Calculated properties

| Formula | Symmetry | Case | Method | Result | measured |
|---|---|---|---|---|---|
| AgAu₂Li | P4/mmm | - | DFT (r2SCAN) | density 12.93 g/cm³; energy above competing phases 1 meV/atom; cohesive energy 3.15 eV/atom; states at Fermi level 0.27 per eV per atom | - |
| BF₄Li | Cmcm | - | a learned potential, harmonic, on a structure that the potential relaxed and DFT didn't | lowest optical phonon at Γ (negative if imaginary) by a learned potential 105 cm⁻¹; highest phonon at Γ without the LO shift by a learned potential 1198 cm⁻¹; lowest phonon among the waves that double the cell (negative if imaginary) by a learned potential 72 cm⁻¹; most imaginary phonon (negative, or 0 if there is none) by a learned potential 0 cm⁻¹; top of the phonon spectrum by a learned potential 1233 cm⁻¹; mean phonon frequency by a learned potential 454 cm⁻¹ | - |
| BBe₃Ta | Pm-3m | - | DFT (r2SCAN) | density 7.39 g/cm³; states at Fermi level 0.376 per eV per atom | - |
| double perovskite Ba₂MgO₆Te | - | - | r2SCAN+rVV10, averaged at 300 K | mean hole mass 2.08 mₑ | - |
| FeTe₂ | Pa-3 | - | DFT (r2SCAN) | largest atomic moment 3.18 μB; magnetisation 0.00 T; size of the spin polarisation at Fermi level 0.0 %; lead of parallel spins over the best other order -66 meV per magnetic atom | - |
| CdRbScTe₃ | Cmcm | - | DFT (r2SCAN) | net magnetic moment 0.00 μB/atom | - |
| TiGeSb | P4/nmm | - | phonons alone in PBEsol, at 300 K | mean free path of electrons at 300 K 8.6 nm | - |
| CGeLu₂ | P6₃/mmc | - | r2SCAN+rVV10 | width of the hyperbolic range of photon energy 0.78 eV; chroma C* 1; lightness L* 77; redness a* -1; yellowness b* 0.00; least plasma energy over polarisations 1.05 eV | - |
| CaO₄Tl₂ | Cmc2₁ | ISPIN = 1 | DFT (r2SCAN) | volume 13.9 Å³/atom | CaO4Tl2 (Cmcm): volume 13.72 Å³/atom (diffraction) |
| AsCdSb₇ | Cm | ISPIN = 1 | r2SCAN+rVV10 | volume 29.1 Å³/atom | - |
| Li2SnF6 | P-31m | - | r2SCAN+rVV10 | net magnetic moment 0.00 μB/atom | - |
| AgNaNb₂O₆ | Pmc2₁ | - | DFT (r2SCAN) | calculated band gap 2.23 eV | - |
| normal spinel Mg₂O₄Sn | - | - | DFT (r2SCAN) | formation energy -2.47 eV/atom | - |
| LiGe | P2/m | - | DFT (r2SCAN) | net magnetic moment 0.00 μB/atom | - |
| BaTeO3 | P21/m | - | r2SCAN with independent particles and HSE06's gap | electronic permittivity by independent particles 3.77; Abbe number 24.0; spread of the onset of absorption between polarisations 0.77 eV; absorption coefficient at 589 nm 0.00 per μm | - |
| HMgSbSr | P3m1 | - | DFT (r2SCAN) | density 4.12 g/cm³; energy above competing phases 25 meV/atom | - |
| As₂NaPt₂Y | P6₃/mmc | - | a learned potential, harmonic, on a structure that the potential relaxed and DFT didn't | lowest optical phonon at Γ (negative if imaginary) by a learned potential 24 cm⁻¹; highest phonon at Γ without the LO shift by a learned potential 237 cm⁻¹; lowest phonon among the waves that double the cell (negative if imaginary) by a learned potential 16 cm⁻¹; most imaginary phonon (negative, or 0 if there is none) by a learned potential 0 cm⁻¹; top of the phonon spectrum by a learned potential 257 cm⁻¹; mean phonon frequency by a learned potential 131 cm⁻¹ | - |
| Ga₂Hg₃Mg₆ | Ibam | - | DFT (r2SCAN) | formation energy -0.15 eV/atom | - |
| CLa₂N₂O₂ | Cmce | - | hybrid DFT (HSE06) | calculated band gap 4.84 eV | - |
| CN₂Na₂ | C2/m | - | r2SCAN+rVV10 | calculated band gap 3.82 eV | - |
| Tl2SeBr4Cl2 | I4/mmm | - | r2SCAN+rVV10, averaged at 300 K | mean hole mass 1.57 mₑ | - |
| IrP | P2₁/c | - | DFT (PBEsol) | net magnetic moment 0.00 μB/atom | - |
| F₆HfRb₂ | P-3m1 | - | DD-r2SCANH with spin-orbit coupling | excess of the least direct gap over the band gap by DD-r2SCANH 0.00 eV | - |
| HfNi₂Si₂ | I4/mmm | - | DFT (PBEsol) | phonon-limited resistivity at 300 K 11.9 μΩ cm | - |
| MoNb₂Os | Fm-3m | - | PBEsol with the coupling to phonons | Sommerfeld coefficient γ 5.37 mJ/(mol K²) | - |
| BaRa₃ | Pm-3m | - | DFT (r2SCAN) | net magnetic moment 0.00 μB/atom | - |
| HgInMg₄ | Amm2 | - | DFT (PBEsol) | phonon-limited resistivity at 300 K 7.9 μΩ cm | - |
| Ag3Hg2GaO2 | P-3m1 | - | isotropic Eliashberg theory in PBEsol | superconducting temperature by isotropic Eliashberg theory 0.0 K | - |
| PPdSr | P6₃/mmc | - | DFT (r2SCAN) | spin polarisation of the current, negative for the minority spin 0.0 %; lowest plasma frequency of any direction 0.87 eV; highest plasma frequency of any direction 5.85 eV; resistivity times mean free path 16.9 10⁻¹⁶ Ω m²; resistivity times mean free path, along the best axis 11.6 10⁻¹⁶ Ω m²; resistivity times mean free path, along the worst axis 160.2 10⁻¹⁶ Ω m² | - |
| K₂Na₂S₃Se₃ | P1 | - | r2SCAN+rVV10 | lowest optical vibration at Γ 53 cm⁻¹; highest vibration at Γ, with the longitudinal shift 367 cm⁻¹ | - |
| BC₃K₂N₃ | Fdd2 | - | r2SCAN+rVV10 | lowest optical vibration 58 cm⁻¹; highest vibration at Γ, with the longitudinal shift 2159 cm⁻¹; total width of the hyperbolic ranges 169 cm⁻¹; lowest polar vibration 91 cm⁻¹ | - |
| BaCeCs₂O₄ | C2/m | - | DFT (r2SCAN) | volume 21.4 Å³/atom | - |